- La₂NCl₃ (Ibam): HSE calculated energy band gap 4.47 eV
- yttrium cobalt silicide (YCoSi₃) (Cmcm): r²SCAN net magnetization 0.00 μB/atom
- Nb₉O₁₈I₁₀ (C2/m): r2SCAN+rVV10 net magnetization 0.00 μB/atom
- AgOsF6 (R-3): r²SCAN calculated energy band gap 1.55 eV
- Mn(OH)2 (P212121): GGA-PBE maximum local moment m_max 3.86 μB, saturation magnetic polarisation J_s 0.00 T, energy by which FM order is favored over the best competing order -135.2 meV per magnetic atom; vs experiment: Mn(OH)2 (trigonal, P-3m1): ordered moment 4.9 μB (for Mn, 4.2 K)
- Lu₂BiO₄Br (Amm2): r2SCANh average volume per atom 17.3 Å³/atom
- intermetallic CsAu (P6₃/mmc): r2SCAN+rVV10 average volume per atom 38.7 Å³/atom; vs experiment: CsAu (Pm-3m): volume 38.60 Å³/atom (293 K, diffraction)
- silver chromium fluoride (AgCrF₆) (P-1): DFT (HSE06) E_g (HSE06 starting point for G₀W₀) 2.47 eV
- Eu₂SF₂ (P-3m1): r2SCAN+rVV10 maximum local moment m_max 6.70 μB, saturation magnetic polarisation J_s 1.66 T, energy by which FM order is favored over the best competing order 0.0 meV per magnetic atom
- cobalt selenide (CoSe) (P6₃/mmc): GGA-PBEsol mass density 8.23 g/cm^3, Fermi-level density of states 0.90 per eV per atom; vs experiment: density 7.65 g/cm³ (NiAs type)
- MnSe (R3m): GGA-PBE ΔE_f -0.35 eV per atom; vs experiment: MnSe (α, Fm-3m): formation enthalpy -0.9027 eV/atom (298.15 K, weighted average of high-temperature measurements, vapour pressure and emf)
- Fe2(PO4)F3 (Ima2): GGA-PBE decomposition energy (negative if stable) 34 meV per atom
- Zn(OH)₂ (Pmn2₁): r2SCAN+rVV10 average volume per atom 8.5 Å³/atom; vs experiment: Zn(OH)2 (P212121): volume 10.72 Å³/atom (298 K, diffraction)
- intermetallic FeAl₃ (P6₃/mmc): GGA-PBEsol average volume per atom 13.9 Å³/atom
- K2NiF4 (I4/mmm): r2SCAN+U mass density 3.37 g/cm^3, decomposition energy (negative if stable) -7 meV per atom
- intermetallic MnCuAuAl (F-43m): r²SCAN average volume per atom 14.6 Å³/atom
- La2PdH4O2 (Cmce): r²SCAN mass density 6.21 g/cm^3, cohesive energy E_c 4.71 eV per atom
- Tl2Nb2F11 (I4/mmm): r²SCAN average volume per atom 18.7 Å³/atom
- cesium scandium fluoride (CsScF₄) (P4/mmm): r2SCAN+rVV10 shear modulus 23 GPa, Young modulus 59 GPa
- lithium silver sulfide (Li₇Ag₅S₆) (P1): r2SCAN+rVV10 net magnetization 0.00 μB/atom
- Co4Be2AlB (I4/mmm): r²SCAN net magnetization 0.00 μB/atom
- barium strontium tantalum oxide (Ba₂SrTaO₆) (I4/m): r²SCAN mass density 6.49 g/cm^3, decomposition energy (negative if stable) 81 meV per atom, cohesive energy E_c 6.07 eV per atom
- lutetium bismuth oxide (LuBiO₃) (R3c): r2SCANh average volume per atom 15.3 Å³/atom
- scandium nickel tin telluride (Sc₆NiSnTe) (P-6): GGA-PBE net magnetization 0.06 μB/atom
- HfNbSCl7 (P-1): r2SCAN+rVV10 mass density 3.52 g/cm^3, cohesive energy E_c 4.36 eV per atom
- CuNi3MnO5 (Cm): r2SCAN+U average volume per atom 9.6 Å³/atom
- Li4SnS3 (Pmmn): r²SCAN ΔE_f -1.17 eV per atom
- rubidium lead antimonide (RbPbSb) (P-4m2): r2SCAN+rVV10 net magnetization 0.00 μB/atom
- Li₂ZnGe₂Si₂ (I-4): HSE calculated minimum direct band gap 1.16 eV
- Ba2Au3P2I (R-3m): GGA-PBE average volume per atom 28.8 Å³/atom
- zinc thallium phosphide (Zn₄TlP₃) (P4/mmm): r²SCAN mass density 5.83 g/cm^3, cohesive energy E_c 2.45 eV per atom
- zirconium titanium iodide (Zr₂TiI₆) (P2₁/m): r2SCAN+rVV10 maximum local moment m_max 1.14 μB, saturation magnetic polarisation J_s 0.00 T